DFT results

According to SCAN, PdNi (P$\bar{6}$m2) (under biaxial strain of +1.5% in the (10$\bar{1}$0) plane, other dimensions fixed) has a net magnetization of 0.60 Bohr magnetons per atom. At the DFT (LDA) level, TiZn2 (Fd-3m) (started as Fd-3m) shows a net magnetization of 0.30 Bohr magnetons per atom. At the rev-vdW-DF2 level, VCoTe₄ (P6̄m2, hexagonal) shows a net magnetization of 0.12 Bohr magnetons per atom. According to DFT-PBE, FePd (P63/mmc) has a net magnetization of 1.62 Bohr magnetons per atom. When FePd (alloy, Fm-3m) is measured, the saturation moment per atom is 1.685 μB (magnetic induction). According to DFT-PBEsol, Pr2O3 (P-3m1) (+1% uniaxial strain along [0001], other dimensions held) has a net magnetization of 0.80 Bohr magnetons per atom. According to DFT-PBEsol, BaNiF$_4$ (Cmc2$_1$) ([100] axis strained uniaxially by -0.75%) has a net magnetization of 0.33 Bohr magnetons per atom. According to AM05, FeCo2Pt (Pmm2) (+1.6% uniaxial strain along [010]) has a net magnetization of 1.56 Bohr magnetons per atom. At the DFT (r2SCAN) level, Au$_{10}$NiPb$_3$O$_{12}$ (C2) shows a net magnetization of 0.08 Bohr magnetons per atom. At the TPSS level, WFeCu$_2$Sb$_2$ (P4mm) shows a net magnetization of 0.00 Bohr magnetons per atom. According to WC, PdNi$_2$ (Immm) has a net magnetization of 0.55 Bohr magnetons per atom. According to DFT (r2SCAN), Mg$_4$Ir$_{10}$CoNiB$_4$ (P4/m) (under biaxial strain of -3.6% in the (001) plane, other dimensions fixed) has a net magnetization of 0.20 Bohr magnetons per atom. According to DFT-PBEsol, CuCoPtNi (Pmmm) has a net magnetization of 0.67 Bohr magnetons per atom. According to PBE+U, GdRh4In2Ge4 (I-42m) has a net magnetization of 0.00 Bohr magnetons per atom. At the PW91 level, FeGe2 (Fmmm) (+2% biaxial strain in the (110) plane) shows a net magnetization of 0.00 Bohr magnetons per atom. According to LDA (VWN), CoAl (R$\bar{3}$m) has a net magnetization of 0.61 Bohr magnetons per atom. According to DFT-PBE, CaCu5-type LaCo$_5$ has a net magnetization of 1.16 Bohr magnetons per atom. In the lab, LaCo5 (P6/mmm) shows a saturation moment per atom of 1.18 μB (CaCu5 type, 4.2 K). According to DFT (r2SCAN), Cr$_2$MnSb$_3$ (P$\bar{3}$m1) (under biaxial strain of +1% in the (0001) plane, other dimensions fixed) has a net magnetization of 1.58 Bohr magnetons per atom. At the DFT-PBE level, layered perovskite Sr2RuO4 (I4/mmm) shows a net magnetization of 0.06 Bohr magnetons per atom. At the PBE+U level, NaNiSbO4 (Imma) shows a net magnetization of 0.00 Bohr magnetons per atom. According to LAK, CrZrCN (P4/mmm) has a net magnetization of 0.63 Bohr magnetons per atom. According to DFT (r2SCAN), RuFeO$_2$F$_2$ (C2/c) has a net magnetization of 0.00 Bohr magnetons per atom. At the DFT (LDA) level, CdCl2-type NiCl2 (R-3m) (+1% biaxial strain in the (0001) plane) shows a net magnetization of 0.67 Bohr magnetons per atom. At the PW91 level, Ir3Co (Cmmm) (+2.25% biaxial strain in the (001) plane, other dimensions held) shows a net magnetization of 0.00 Bohr magnetons per atom. According to DFT-PBE, EuCo2Si2 (I4/mmm) (-3% biaxial strain in the (001) plane) has a net magnetization of 1.37 Bohr magnetons per atom. According to DFT-PBEsol, CrMoN$_2$ (R$\bar{3}$m) (remark: not the ground state) has a net magnetization of 0.70 Bohr magnetons per atom. According to DFT (LDA), Ni (Fm-3m) has a net magnetization of 0.61 Bohr magnetons per atom. Experimentally, it has a saturation moment per atom of 0.606 μB (fcc, 0 K). According to PW91, ReTe$_2$ (Pa$\bar{3}$) has a net magnetization of 0.27 Bohr magnetons per atom. At the PBE+U level, Ba2CuFe2O5 (Immm) shows a net magnetization of 0.00 Bohr magnetons per atom. According to DFT-PBE, Ti$_9$Co$_4$NiGe$_8$ (Immm) has a net magnetization of 0.00 Bohr magnetons per atom. At the DFT (LDA) level, MnBr2 (P-3m1) (on the lattice of CoBr2) shows a net magnetization of 1.67 Bohr magnetons per atom. According to vdW-DF-cx, WMn (Cmmm) (+1.12% shear deformation between [100] and [001]) has a net magnetization of 0.62 Bohr magnetons per atom. At the DFT-PBE level, CrNi$_3$Tl$_2$Se$_4$ (P$\bar{4}$m2) ([001] axis strained uniaxially by -0.5%) shows a net magnetization of 0.23 Bohr magnetons per atom.